Simulation summary

crystal	symmetry	case	expt.	functional	remark	result
C15 Mg2Gd	-	-	-	GGA-PBEsol	-	ΔE_f -0.08 eV atom⁻¹
natrochalcite-type RbH3Cu2S2O10	-	-	-	LDA+U	not the ground state	maximum site-projected spin moment 0.681 μB
α-YDS	-	+1% strain along [001], no Poisson relaxation	-	GGA-PBEsol	-	calculated E_g 4.72 eV
D022 NbPd3	I4/mmm	biaxial ε_∥ = -2.4%, (001) plane	-	GGA-PBEsol	doubtful: the average over energy may be far from the value at the Fermi level itself, and can even change the other way	electronic DOS in a window of about ±0.2 eV centered on the Fermi energy 0.477 states/eV per atom
Sr2NiH4	I4/mmm	-	-	RPA@r²SCAN	-	ΔE_f -0.43 eV atom⁻¹
rhombohedral boron monosulfide	-	-	-	rev-vdW-DF2	-	ΔE_f -0.51 eV atom⁻¹
ScWN3	R3c	-	-	vdW-DF3-opt1	without LO-TO splitting	highest optical phonon frequency at Γ 940 cm⁻¹
Ca2LaNbO6	C2/m	-	-	HSE	-	calculated E_g (direct) 4.777 eV
MgLa3S	Pmmm	-	-	r²SCAN	-	compression modulus 31 GPa
C10H6O6	C2/c	at 1.5 gigapascals	-	DD-PBE0	-	calculated E_g (direct) 4.592 eV
PtPd2Au	P4/mmm	+1% biaxial strain in the (001) plane	-	LDA	-	V/N 14.9 Å^3/atom
Li3RhH6	C2/m	-	-	HSE	doubtful: it includes the strain energy of another functional's geometry	ΔE_f -0.48 eV atom⁻¹
CoCu8	I4/mmm	-	-	GGA-PBEsol	-	V/N 11.2 Å^3/atom
Zr2MgN	Cmcm	-	-	r²SCAN	-	calculated E_g 0.00 eV
Ir4Ni5Pt	Amm2	-	-	GGA-PBEsol	-	V/N 12.4 Å^3/atom
RbAuSe	Cmcm	biaxial ε_∥ = +2%, (001) plane	-	GGA-PBEsol	-	distance from Rb to its farthest first-shell neighbor 4.093 Å; out-of-plane strain ε_⊥ for the (001) orientation -1.629 %
Fe3PtO	Pm-3m	all spins aligned parallel	-	GGA-PBEsol	-	V/N 11.2 Å^3/atom
LiScNiSi	F-43m	-	-	SCAN	-	V/N 13.1 Å^3/atom
AuCoS2	P2/c	-	-	GGA-PBEsol	-	Hill shear modulus 46.63 GPa; modulus of elasticity (Hill average) 124.7 GPa; ν (Hill average) 0.337; polycrystalline longitudinal sound velocity 4.777 km s⁻¹; v_t (polycrystal) 2.370 km s⁻¹; Debye temperature Θ_D from the average sound velocity 314.2 K
Al2Te5	C2/c	-	-	rVV10	-	ΔE_f -0.30 eV atom⁻¹
W2Ta3Ni	Cm	-	-	AM05	-	electronic DOS in a window of about ±0.2 eV centered on the Fermi energy 0.822 states/eV per atom
CFN	P4/nmm	-	-	LDA	-	CBM effective mass 0.75 m_0
D019 Co3Mo	P63/mmc	-	formation enthalpy -21.2 kJ/mol (298 K, solid-electrolyte emf data)	AM05	-	ΔE_f -0.08 eV atom⁻¹
TiAg	Fd-3m	-	-	r²SCAN	-	net magnetization 0.94 Bohr magnetons per atom
Mn2IrCo2PdGa2	P-4m2	-	-	optB86b-vdW	-	electronic DOS in a window of about ±0.2 eV centered on the Fermi energy 0.363 states/eV per atom; spin polarization near the Fermi level 63.58 %; maximum site-projected spin moment 3.257 μB
PdRu5Ge3	Amm2	same cell size and shape as PdPt5Ge3	-	PBEsol+DMFT	-	largest long-lived d-shell local moment in the paramagnetic state 0.516 μB; largest instantaneous d-shell magnetic moment 1.635 μB; QP mass enhancement 1.450
Os2Ir	C2/m	-	-	PET-OMat-S (machine-learned potential)	-	Hill shear modulus 222.0 GPa; modulus of elasticity (Hill average) 553.1 GPa; ν (Hill average) 0.246; polycrystalline longitudinal sound velocity 5.476 km s⁻¹; v_t (polycrystal) 3.180 km s⁻¹; Debye temperature Θ_D from the average sound velocity 431.4 K
Li2MgNi3H9	P-3m1	biaxial ε_∥ = +3%, (0001) plane	-	r²SCAN	-	out-of-plane strain ε_⊥ for the (0001) orientation -2.259 %
SrRuFeO6	P-31c	-	-	MACE-MPA-0 (machine-learned potential)	-	v_t (polycrystal) 2.566 km s⁻¹; Debye temperature Θ_D from the average sound velocity 353.3 K
TaPt6Pb	P4/mmm	-	-	TM	-	electronic DOS in a window of about ±0.2 eV centered on the Fermi energy 0.530 states/eV per atom
TiPd3Au2	Cmmm	-	-	PET-OMat-S (machine-learned potential)	-	Hill shear modulus 60.04 GPa; modulus of elasticity (Hill average) 159.8 GPa; ν (Hill average) 0.331; polycrystalline longitudinal sound velocity 4.252 km s⁻¹; v_t (polycrystal) 2.137 km s⁻¹; Debye temperature Θ_D from the average sound velocity 283.0 K
CaAt2 (calcium astatide)	P-3m1	+3% biaxial strain in (0001), no Poisson relaxation	-	MS1	-	hole conductivity effective mass (directional harmonic mean) 0.729 m_0